Q: What does the Hubbard-I limit (on PBEsol, with multiplets scaled to measurement) give for YbAs2O4Cl (Pnc2)?
A: The mean lanthanide oxidation state in the Hubbard-I limit is 3 and the ΔCT (occupied bands → 4f states) is 3.2 eV.

Task: estimate the r²SCAN+U result for NaNi3O6 (Cm).
Answer: E_f -1.02 eV/atom

Task: estimate the r²SCAN+U result for KVMoF6 (P4/nmm).
Answer: mass per unit volume 3.53 g/cm3 and energy relative to competing phases 35 meV atom⁻¹

Task: estimate the r²SCAN result for LiFe2NbO6 (Fdd2).
Answer: computed band gap 1.08 eV

Q: What does r²SCAN give for Lu7P3S6 (P-31m) (no spin)?
A: The computed smallest direct gap is 1.72 eV.

Task: estimate the r²SCAN+rVV10 result for Tl2YAuTe3 (P21/m).
Answer: mass per unit volume 8.17 g/cm3, energy relative to competing phases 48 meV atom⁻¹ and cohesive energy (E_coh) 3.66 eV/atom

Task: estimate the r²SCAN+rVV10 result for BaIrP (P213).
Answer: mass per unit volume 8.82 g/cm3, energy relative to competing phases -132 meV atom⁻¹, cohesive energy (E_coh) 5.54 eV/atom and density of states at the Fermi level 0.28 per eV per atom

Task: estimate the HSE result for AgAuGa2O4 (R-3m).
Answer: average volume per atom 12.0 A^3/atom

Q: What does r²SCAN+rVV10 give for Na2LaZn2P3 (I4/mmm)?
A: The E_f is -0.76 eV/atom.

Q: What does r²SCAN give for Lu3AuC (Pm-3m)?
A: The mass per unit volume is 11.82 g/cm3, the cohesive energy (E_coh) is 5.39 eV/atom and the density of states at the Fermi level is 0.71 per eV per atom.

Q: What does r²SCAN give for hexagonal gadolinium oxysulphide (P-3m1)?
A: The computed band gap is 3.24 eV.
Experiment gives it an optical gap of 4.6 eV (roughly, at an unstated temperature).

Task: estimate the HSEsol result for thallium hexachlorohafnate (Tl2HfCl6) (Fm-3m).
Answer: average volume per atom 27.3 A^3/atom

Task: estimate the HSE result for TlBi2O4Cl (P4/mmm).
Answer: magnetic moment per atom 0.00 μ_B/atom

Q: What does GGA-PBE give for LiSbS2 (Pnma)?
A: The magnetic moment per atom is 0.00 μ_B/atom.

Task: estimate the r²SCAN result for Mg3Ni2In12 (I4/mmm).
Answer: computed band gap 0.00 eV

Q: What does r²SCAN give for hexagonal rhenium diboride (P63/mmc)?
A: The E_f is -0.46 eV/atom.

Task: estimate the r²SCAN result for Ti4H5 (R-3m).
Answer: magnetic moment per atom 0.09 μ_B/atom

Q: What does GGA-PBE give for Cs3CuSe2 (R-3c)?
A: The E_f is -0.93 eV/atom.

Q: What does r²SCAN+rVV10 give for SrNiF6 (R-3m)?
A: The B0 is 74 GPa.

Task: estimate the r²SCAN+U result for ZnCoO2 (Pmc21).
Answer: maximum local magnetic moment 2.47 μ_B, μ_0M_s 0.00 T and E(lowest non-FM order) − E(FM) -29 meV per magnetic atom

Task: estimate the r²SCAN+U result for CaYMn2O6 (Pmn21).
Answer: magnetic moment per atom 0.70 μ_B/atom

Q: What does vdW-DF3-opt2 give for BiHgS2Cl (P21/m)?
A: The E_f is -0.45 eV/atom.

Task: estimate the HSE result for LiCuFe2Te4 (I-42m).
Answer: computed smallest direct gap 1.27 eV

Task: estimate the HSE06 with spin-orbit coupling result for ordered Mg0.5Cd0.5S (F-43m).
Answer: computed band gap 3.01 eV